Calculated properties

According to PBEsol+DMFT, Ag2RuBr6 (space group R-3) has a computed bandgap of 0.00 eV. According to rMS-RPBEl, MoPt2 (space group Cmmm) has a computed bandgap of 0.00 eV. According to HSE06, the (100) Ba2MgS2I2 surface (space group I4/mmm) (thickness t = 7.4 Å) has a computed bandgap of 2.63 eV. According to HSE06, a (001) film of Pt2NiCu3 (about 11 Å thick (on the ordered crystal's own axes)) has a computed bandgap of 0.00 eV. According to HLE17, a (10-10) film of Na3Ba3As2Bi (about 7 Å thick (on the ordered crystal's own axes)) has a computed bandgap of 0.69 eV. At the PBEsol level, the (11-20) MgTi3O6 surface (space group R-3) (thickness t = 10.3 Å) (remark: doubtful: the gap is so narrow that the bands may be crossed or inverted) shows a computed bandgap of 0.11 eV. At the r2SCAN level, the (101) HfMoSi4 surface (space group P4/mmm) (thickness t = 12.0 Å) shows a computed bandgap of 0.00 eV. According to r2SCAN, the (100) surface of CaRhSb2 (space group P4/nmm) (8.6 Å film) has a computed bandgap of 0.00 eV. At the PBEsol level, a (010)-cut slab of ScZrZn3 (film thickness ~13 Å, plane indexed on the ordered lattice, Lu replacing the outermost Sc atoms) shows a computed bandgap of 0.00 eV. At the MS0 level, the (010) surface of Cu2HgSiS3Se (space group Cm) (7.8 Å film) shows a computed bandgap of 1.31 eV. At the WC level, the (010) AgSn2Bi surface (space group P2_1/m) (thickness t = 13.0 Å) shows a computed bandgap of 0.00 eV. At the MS0 level, Ta2Pd (space group Fmmm) shows a computed bandgap of 0.00 eV. According to HSE06, the (100) Mg2MnSe3 surface (space group Imm2) (thickness t = 8.4 Å) (remark: not the ground state) has a computed bandgap of 3.19 eV. According to TM, Sc4InBiN2 (space group P-6m2) has a computed bandgap of 0.00 eV. At the HSE06@PBE level, an isolated sheet of Sn3S2Se4 (space group C2/m) (1-layer) shows a computed bandgap of 1.60 eV. At the HSE06 level, GeSe (space group R-3m) shows a computed bandgap of 0.23 eV. Measurements on GeSe (Pnma) find a band gap of 1.08 eV (powder, optical reflectance).